First-principles data

reznitskyite (CaMgVO4F) / HSE06 hybrid DFT / theoretical widest gap near the Fermi level: 5.630 eV / theoretical gap between filled and empty levels: 5.630 eV
monoclinic K3InP2 (#15), S on the P site, 1 in 8 / optB88-vdW / theoretical widest gap near the Fermi level: 0.626 eV / theoretical gap between filled and empty levels: 0.000 eV
rhombohedral Ba2SrReO6 (#148), neutral missing Ba atom, 30-atom cell / r2SCAN meta-GGA / theoretical widest gap near the Fermi level: 2.147 eV / theoretical gap between filled and empty levels: 0.000 eV
Li3RuO4 (P2/c), neutral Li vacancy (site 2 of 3), 32-atom cell / GW (G0W0 from r2SCAN) / theoretical widest gap near the Fermi level: 1.246 eV / theoretical gap between filled and empty levels: 1.246 eV
LiO2Cl, Br on the Cl site in a sheet, 1 in 8 / MS2 / theoretical widest gap near the Fermi level: 3.683 eV / theoretical gap between filled and empty levels: 3.683 eV
Mg2Mo3O8 (P63mc), Cd substituting for Mg (6-fold site), 1 in 4 / HSE06 hybrid DFT (remark: doubtful: a label or description may not fit the structure that was computed) / theoretical widest gap near the Fermi level: 1.808 eV / theoretical gap between filled and empty levels: 1.808 eV
AsS (P212121), neutral As interstitial, 32-atom cell / DFT-LDA / theoretical widest gap near the Fermi level: 0.592 eV / theoretical gap between filled and empty levels: 0.104 eV; vs observed: undoped AsS (P21/c): band gap 2.4 eV (single crystal, photoconductivity threshold)
clinoenstatite-type MgGeO3, Mo on the Ge site, 1 in 8 / HISS (remark: doubtful) / theoretical widest gap near the Fermi level: 3.214 eV; vs observed: undoped MgGeO3 (Pbca): optical gap 5.68 eV (polycrystal, 295 K, diffuse reflectance)